Calculated properties

With RPBE, we obtain for the HfGe(001) surface [Pnma] (slab: large) an E_ads(H) from RPBE of 0.10 eV.

Calculations on Ac3Mg2Au3In [Amm2] with r2SCAN meta-GGA yield an incompressibility of 60 GPa.

With r²SCAN+U, we obtain for La11V12O36 [P1] a theoretical density of 6.31 g/cm3 and an energy above the lowest-energy combination of other phases of 12 meV/atom.

With r2SCAN meta-GGA, we obtain for MnFeCo2 [Fm-3m] a volume of 11.5 Å3/atom.

With r2SCAN meta-GGA, we obtain for the Al2C(10-10) surface [P63/mmc] a surface energy of 1.27 J m-2.

Calculations on Sr2PdIn6 [P-3m1] with r2SCAN meta-GGA yield a net spin moment of 0.00 μ_B/atom.

Calculations on the Ca7TiIr16O48(001) surface [C2/m] with r2SCAN meta-GGA yield a work function Φ of 5.84 eV.

Calculations on Ag16InGa8Al7Se32 [I-4] with PBE0 yield a bandgap calculated with the PBE0 hybrid functional of 2.37 eV.

With derived from HSE06, and from the study of self-trapping (r²SCAN, with the carrier's self-interaction removed), with any spin-orbit correction, we obtain for SmCuO2 [R-3m] (remark: 4f levels left out) a theoretical energy gap, corrected for any spin-orbit coupling, minus the depth of the self-trapped hole (STH) state measured from the VBM of 2.85 eV.

With r2SCAN meta-GGA, we obtain for the Ga2Te3(13-3) surface [Cc] a surface energy of 0.36 J m-2.

Calculations on ordered Ge0.75Si0.25 [P-4m2] with HSE06 hybrid DFT yield a net spin moment of 0.00 μ_B/atom.

Calculations on KYMnWO6 [P21] with r²SCAN+U yield an E_f of -2.69 eV/atom.

Calculations on SrNi2Ir3 [P6/mmm] with r2SCAN meta-GGA yield a volume of 16.2 Å3/atom.

With RPBE, we obtain for Hf3Co2Si3 [Cmcm] (compare: mixture) an E_g (RPBE) of 0.00 eV.

With r2SCAN meta-GGA, we obtain for Fe8Co2Ge [P-1] a net spin moment of 2.23 μ_B/atom.

Calculations on NaLi2AsO4 [Pmn21] with HSE06 hybrid DFT yield a theoretical lowest direct bandgap of 6.34 eV.

With r2SCAN meta-GGA, we obtain for Hf4CO [P21/c] a G of 108 GPa and an E of 271 GPa.

With HSE06 hybrid DFT, we obtain for Mg4RuIn8Sn3As16 [I-4m2] a theoretical VBM–CBM gap of 1.07 eV.

Calculations on the Sr16ScRh7Ta8O48(110) surface [I4/m] with r2SCAN meta-GGA yield a surface energy of 1.38 J m-2.

Calculations on a Ni interstitial defect in Zn2Sn2As3N [C2] with r2SCAN meta-GGA yield a binding energy of an extra nickel atom to the host lattice of -1.05 eV, an excess volume of the cell with one added Ni atom over the pristine cell of 11.1 Å³ and a change in the cell's net magnetic moment due to a single nickel interstitial of 0.00 μ_B.

Calculations on the Fe3Co4Si(114) surface [I4/mmm] with r2SCAN meta-GGA (remark: on (114), next to Co and Fe) yield a dissociative chemisorption energy of H2O with fragments on neighbouring sites at the r²SCAN level of -1.28 eV.

With HSE06 hybrid DFT, we obtain for La3CuSnS7 [P63] a theoretical VBM–CBM gap of 2.87 eV.

With HSE06 hybrid DFT, we obtain for Ruddlesden-Popper Ba3Zr2S7 [I4/mmm] a theoretical VBM–CBM gap of 1.27 eV. Experiment gives Ba3Zr2S7 (P42/mnm) a band gap of 1.28 eV (single crystal, 295 K, photoluminescence peak).

With r2SCAN meta-GGA, we obtain for the V6IrGa(110) surface [Pm-3] a surface energy of 3.09 J m-2.